Simulation summary

## Sc3Ga2AlN6 in Cm, +1.6% biaxial strain in the (100) plane
GGA-PBE results
total (electronic + ionic) dielectric constant: 14

## HfO$_{2}$ in Pca2$_{1}$, +3% biaxial strain in the (001) plane, other dimensions held
GGA-PBEsol results
total (electronic + ionic) dielectric constant: 28
experiment: HfO2 (orthorhombic ferroelectric, Pca21): static permittivity 30 (approximate value, polycrystalline film)

## NaPF$_{6}$ in Fm-3m
GGA-PBEsol results
total (electronic + ionic) dielectric constant: 3

## cubic SrF$_{2}$ in Fm-3m, at 4 GPa
GGA-PBE results
total (electronic + ionic) dielectric constant: 7
experiment: SrF2 (Fm-3m) at ambient pressure: static permittivity 6.465 (300 K, capacitance at 1 kHz)

## ScInN$_{2}$ in P3m1, +1.5% biaxial strain in the (0001) plane
GGA-PBEsol results
total (electronic + ionic) dielectric constant: 14

## In$_{2}$GaAlO$_{6}$ in P-6m2, -4.5% biaxial strain in the (0001) plane
GGA-PBE results
total (electronic + ionic) dielectric constant: 12

## Ga$_{2}$Al$_{2}$P$_{3}$As in Amm2, +1.2% uniaxial strain along [010]
GGA-PBE results
total (electronic + ionic) dielectric constant: 12

## YSi$_{2}$TaO$_{8}$ in I-4m2
DFT-LDA results
total (electronic + ionic) dielectric constant: 12

## 4H-ZnS
GGA-PBE results
total (electronic + ionic) dielectric constant: 9
experiment: ZnS (F-43m): static permittivity 8.9 (300 K, oscillator fit to infrared reflectivity)

## orthorhombic tridymite (SiO2) in C2221, +1.5% biaxial strain in the (001) plane, other dimensions held
GGA-PBEsol results
total (electronic + ionic) dielectric constant: 4
experiment: unstrained SiO2 (amorphous, vitreous silica): static permittivity 4

## LiAsF$_{6}$ in R-3, -2% uniaxial strain along [11-20]
GGA-PBEsol results
total (electronic + ionic) dielectric constant: 6

## α-LiH$_{2}$N in I-4, at 6 GPa
GGA-PBEsol results
total (electronic + ionic) dielectric constant: 6

## AlBN$_{2}$ in P3m1
GGA-PBEsol results
total (electronic + ionic) dielectric constant: 10

## TiSnS$_{4}$ in I-4, +3% uniaxial strain along [001], other dimensions held
DFT-LDA results
remark: doubtful
total (electronic + ionic) dielectric constant: 14

## Al$_{5}$P$_{2}$As$_{3}$ in I-4m2, +2% uniaxial strain along [100], other dimensions held
GGA-PBEsol results
total (electronic + ionic) dielectric constant: 11

## beta-GaSe
PBE+D3(BJ) results
remark: doubtful
total (electronic + ionic) dielectric constant: 10
experiment: static permittivity 6.18 (hexagonal, along c)

## CdCl$_{2}$ in R-3m
PBE+D3(BJ) results
total (electronic + ionic) dielectric constant: 7

## ferroelectric NaNO$_{2}$, +1.5% shear strain between [001] and [100]
GGA-PBEsol results
total (electronic + ionic) dielectric constant: 5
experiment: unstrained NaNO2 (Imm2): static permittivity 8 (single crystal, 300 K, largest value)

## MgZnO2 in R-3m, -2% uniaxial strain along [0001]
r2SCAN meta-GGA results
total (electronic + ionic) dielectric constant: 15

## BeO in F-43m, -1.6% biaxial strain in the (111) plane
GGA-PBE results
total (electronic + ionic) dielectric constant: 7
experiment: unstrained BeO (P63mc): static permittivity 6.7 (ceramic)

## GeSi$_{7}$C$_{8}$ in Pm
r2SCAN meta-GGA results
total (electronic + ionic) dielectric constant: 10

## Al$_{4}$P$_{3}$As in Amm2, -1.2% uniaxial strain along [010]
GGA-PBEsol results
total (electronic + ionic) dielectric constant: 11

## GaYN2 in P-4m2
PBE+D3(BJ) results
total (electronic + ionic) dielectric constant: 13

## tetragonal BaO2 in I4/mmm, +1.6% biaxial strain in the (100) plane
GGA-PBEsol results
total (electronic + ionic) dielectric constant: 17
experiment: unstrained BaO2 (I4/mmm): static permittivity 10.7 (298 K, at 2 MHz)